DFT results

compound & symmetry & system & functional & calculated bandgap [eV] & lab value \\
\hline
HfGeSeTe3 & Cmc2_1 & at 4 GPa & DFT (r2SCAN) & 0.26 & - \\
Ti2TaSn & P4_2/mmc & +2% biaxial strain in the (001) plane & optB88-vdW & 0.00 & - \\
ReCoIn & I4mm & - & HISS & 0.00 & - \\
Au (gold) & P6/mmm & - & SOGGA & 0.00 & Au (Fm-3m): band gap = 0 eV (a metal, no gap) \\
ordered Cd0.8Hg0.2O & C2/m & +2.4% biaxial strain in the (001) plane & DFT (r2SCAN) & 0.00 & - \\
Zn2Hg2STe3 & P3m1 & - & LAK & 0.00 & - \\
Na2LaSbSe4 & P2/m & - & hybrid DFT (HSE06) & 1.57 & - \\
LiCd2GaTe4 & I-4 & - & DFT (LDA) & 1.09 & - \\